DFT results

PET-MAD-S 1.6 (machine-learned potential) run on Hf2Ni2Sn [P4/mbm], +1.5% uniaxial strain along [100] finished: energy relative to the unstrained cell = 1.479 meV/atom, uniaxial stress, positive in tension = 1.899 GPa
GW (G₀W₀@PBE) run on tetragonal HfO2, at 10 GPa finished: calculated band gap = 6.30 eV [experiment: HfO2 (P21/c) at ambient pressure: band gap 5.9 eV]
BLYP run on HfNbC2 [Imma] (remark: doubtful: it includes the strain energy of another functional's geometry) finished: energy relative to the R-3m order = 6.408 meV/atom
MACE-MPA-0+D3(BJ) (machine-learned potential) run on ordered In0.25Ga0.75Se0.5S0.5 [P3m1] finished: bulk modulus = 36 GPa
PBE+D3(BJ) run on As2S3, two-dimensional structure, on the lattice of As2Se3 finished: ionization potential = 5.64 eV
PBE run on LiCrAsBr [P3m1], on the lattice of LiCrAsI finished: mean distance to the nearest neighbour = 2.671 Å, mean distance from the Br site to its 6 nearest neighbours = 2.975 Å
PBE run on Zn7Se2Te5 [R3m], -2.4% biaxial strain in the (0001) plane finished: volume = 26.9 Å³ per atom
PET-OMat-S (machine-learned potential) run on ordered Ta0.5Nb0.5Ru3 [P4/mmm] finished: bulk modulus = 253 GPa
PET-OMat-S (machine-learned potential) run on La2AlFeO6 [P4/mmm] finished: bulk modulus = 128 GPa
PBEsol run on FeNbO4 [I-4m2] (remark: not the ground state; doubtful) finished: density of states within about 0.2 eV of the Fermi level = 0.189 states/eV per atom, spin polarisation near the Fermi level = -24.41 %
PBEsol run on LuYAl2O6 [P4/mmm] finished: volume = 9.8 Å³ per atom
PBEsol run on IrPdSi2 [Pmm2] finished: density of states within about 0.4 eV of the Fermi level = 0.308 states/eV per atom
r2SCAN run on ilmenite-type MnNiO3 [R-3], +3% uniaxial strain along [1-100] (remark: not the ground state; doubtful) finished: hole mass (harmonic mean over directions) = 1.812 m_e
PBE run on Ti2Cr3AuGa3 [P63/mcm] finished: energy of formation = -0.05 eV per atom
r2SCAN+rVV10 run on cuprite (Cu2O), +6.75% shear strain between [001] and [110] finished: calculated smallest direct gap = 0.748 eV [experiment: unstrained Cu2O (Pn-3m): band gap 2.2 eV (0 K)]
r2SCAN run on Li3Ge2 [P4/mbm] finished: energy of formation = -0.28 eV per atom
PET-OMat-S (machine-learned potential) run on Sr3SiSe [P3m1], at 4 GPa (remark: without LO-TO splitting) finished: top optical phonon = 309 cm⁻¹
PBEsol run on wurtzite ZnS [P63mc] (remark: without LO-TO splitting) finished: top optical phonon = 336 cm⁻¹ [experiment: ZnS (F-43m): highest zone-centre phonon 278 cm⁻¹ (at 16 K, by Raman scattering)]
PBE run on Cs2SnI6 [Fm-3m], +1% biaxial strain in the (110) plane, other dimensions held finished: energy relative to the unstrained cell = 0.473 meV/atom, mean in-plane stress, positive in tension = 0.152 GPa
PBE run on HfVS4, two-dimensional structure, +0.8% uniaxial strain in its plane, at right angles to a shortest lattice vector finished: lattice constant a = 3.450 Å, lattice constant b = 6.049 Å, mean distance to the nearest neighbour = 2.432 Å, height between the outermost atoms = 2.943 Å, shortest distance from Hf to its first shell of neighbours = 2.519 Å, longest distance from Hf to its first shell of neighbours = 2.537 Å
CHGNet 0.3.0 (machine-learned potential) run on AgPd2FeO4 [C2/m] finished: shear modulus (Hill average) = 22.33 GPa, Young's modulus (Hill average) = 60.62 GPa, Poisson's ratio (Hill average) = 0.357, longitudinal speed of sound in a polycrystal = 3.916 km/s, transverse speed of sound in a polycrystal = 1.846 km/s, elastic Debye temperature = 256.9 K
PBEsol run on rock-salt HfN [Fm-3m], at 4 GPa (remark: without LO-TO splitting) finished: top optical phonon = 523 cm⁻¹
GFN1-xTB (tight binding) run on CuAu-ordered GaAlAs2 [P-4m2] finished: lowest optical phonon at the zone centre (negative if imaginary) = 56.58 cm⁻¹
MACE-MPA-0 (machine-learned potential) run on CaHfB4C4 [P4/m] finished: energy of formation = -0.30 eV per atom
WC run on B2 RhAl, at 12 GPa finished: density of states within about 0.2 eV of the Fermi level = 0.239 states/eV per atom, mean Fermi velocity = 6.122 10⁵ m/s
GFN1-xTB (tight binding) run on V2TaTiC4 [P2/c], +0.75% biaxial strain in the (100) plane (remark: doubtful: it relaxed to a cell whose proportions differ from the given one's by over 8%) finished: volume = 8.4 Å³ per atom
PBEsol run on PbSe [Fm-3m], on the lattice of PbS finished: mean distance to the nearest neighbour = 2.951 Å, mean distance from the Se site to its 6 nearest neighbours = 2.951 Å
SevenNet-0 (machine-learned potential) run on CaAl2ZrSe6 [I-42m] (remark: without LO-TO splitting) finished: top optical phonon = 323 cm⁻¹
PET-OMAD-S (machine-learned potential) run on ordered Ga0.5Al0.5Bi [P-4m2] finished: elastic constant C44 = 26.25 GPa, Poisson's ratio (Hill average) = 0.296, longitudinal speed of sound in a polycrystal = 3.172 km/s, transverse speed of sound in a polycrystal = 1.708 km/s, elastic Debye temperature = 179.0 K
PBE run on Bi3SbTe6, sheet finished: electron affinity = 4.29 eV
PBE run on W5Mo2 [C2/m] finished: lattice constant a = 9.536 Å, lattice constant b = 4.492 Å, lattice constant c = 5.277 Å, density = 16.41 g/cm³, mean distance to the nearest neighbour = 2.750 Å, β of the conventional cell = 95.77 °
PET-MAD-S 1.6 (machine-learned potential) run on In2PSb [P-4m2] finished: energy of formation = -0.25 eV per atom